* I6Rb2Sn in Fm-3m: revPBE volume 52.4 Å³/atom; vs experiment: volume 43.36 Å³/atom (diffraction)
* Au2Ga2In(0001) in P63/mmc, t_film = 6.4 Å: DFT (LDA) density of states within about 0.2 eV of the Fermi level 0.346 states/eV per atom
* Al3Co4Fe in Im-3m: DFT (PBEsol) density of states within about 0.4 eV of the Fermi level 0.520 states/eV per atom, spin polarisation near the Fermi level 18.21 %, largest spin moment on one atom 2.683 μB
* 2H-S2Ta in P63/mmc: PBE+D3(BJ) lattice constant a 3.301 Å, lattice constant c 12.03 Å, density 7.173 g/cm³, mean distance to the nearest neighbour 2.467 Å, mean spacing of the layers 6.013 Å; vs experiment: a = 3.317, c = 12.11 Å (powder XRD), density 6.86 g/cm³ (hexagonal)
* TaSn2S3Se3, sheet: DFT (PBE) density of states within about 0.4 eV of the Fermi level 0.245 states/eV per atom
* AgAs2Co in P-3m1: DFT (PBE) formation energy -0.05 eV/atom
* Ga6WZr in C2/m, Ge_{Ga} (next to 8 Ga, 3 W and 1 Zr), 16.7% Ge substitution: DFT (PBE) density of states within about 0.4 eV of the Fermi level 0.441 states/eV per atom
* rhombohedral Sb2Se3 in R-3m, sheet, 1 layer: r2SCAN+D4 electron affinity 4.80 eV; vs experiment: Sb2Se3 (Pnma): electron affinity 4.15 eV
* CdI2-type MgBr2 in P-3m1, In substituting for Mg, under -0.5% of biaxial strain in the (0001) plane, 11.1% In: B3LYP calculated widest gap near the Fermi level 2.206 eV, calculated gap between filled and empty levels 0.919 eV, largest spin moment on one atom 0.423 μB; vs experiment: undoped MgBr2 (P-3m1): band gap 8.2 eV
* alpha-Ge(111), 16.6-Å-thick slab passivated with hydrogen: DFT (r2SCAN) electron affinity 4.11 eV
* Hg4S3Te in P-43m: PET-OMat-S (machine-learned potential) formation energy -0.11 eV/atom
* 1T-HfS2 in P-3m1, ultrathin sheet, N = 3 layers: HSE06@PBE calculated band gap 2.03 eV; vs experiment: bulk HfS2 (1T octahedral layered, P-3m1): band gap 1.96 eV